compound	space group	functional	result	experiment
hexagonal PbTl2Pt3	P6/mmm, No. 191	r²SCAN+rVV10	net magnetic moment 0.00 μB per atom	-
orthorhombic AlTi2Si3	Amm2, No. 38	r2SCAN	net magnetic moment 0.00 μB per atom	-
ThCr2Si2-type KNi2Se2	I4/mmm	r2SCAN	largest atomic moment 0.96 μB; magnetisation 0.27 T; size of the spin polarisation at Fermi level 32 %; lead of parallel spins over the best other order 6 meV per magnetic atom	-
hexagonal LuCsO2	P63/mmc, No. 194	HSE06	electronic permittivity 3.71; lowest optical vibration at Γ 34 cm⁻¹; highest vibration at Γ, with the longitudinal shift 487 cm⁻¹	-
hexagonal Ca(OH)Cl (calcium chloride hydroxide)	P63mc, No. 186	r²SCAN+rVV10	formation energy -2.40 eV per atom	-
half-Heusler SnPtMg	-	r²SCAN+rVV10	least plasma energy over polarisations 7.42 eV; share of sunlight that a flat surface absorbs 23 %; ratio of the second-greatest to the greatest of the three principal plasma energies 1	-
orthorhombic Ga2Ti	Cmcm, No. 63	r2SCAN	density 6.56 g/cm³; energy above competing phases 88 meV/atom; cohesive energy 3.85 eV/atom; states at Fermi level 0.61 per eV per atom	-
B2 TaRu	Pm-3m	r2SCAN	net magnetic moment 0.27 μB per atom	-
orthorhombic TlF (thallium(I) fluoride)	Pmmn, No. 59	r2SCAN	formation energy -1.82 eV per atom	TlF (Pbcm): formation enthalpy = -324.7 kJ/mol (298 K)
orthorhombic ordered Ba0.5Sr0.5Br2	Pmc21, No. 26	r²SCAN+rVV10	static dielectric constant 10.2	-
orthorhombic HgAgNO3	Imm2, No. 44	r2SCAN	electronic permittivity by r2SCAN 4.44	-
perovskite cesium calcium hydride	-	r2SCAN	formation energy -0.51 eV per atom	-
trigonal MgSrAsH	P3m1, No. 156	QSGW with the vertex	band gap by QSGW with the vertex 2.92 eV; least direct gap by QSGW with the vertex 3.62 eV	-
LiTlHPO3	P31c	r²SCAN+rVV10	net magnetic moment 0.00 μB per atom	-
demicheleite-(Cl) (bismuth sulfide chloride)	-	rev-vdW-DF2	volume 25.8 Å³ per atom	volume = 25.79 Å³/atom (diffraction)
BaPb	Cmcm	r2SCAN	volume 41.8 Å³ per atom	-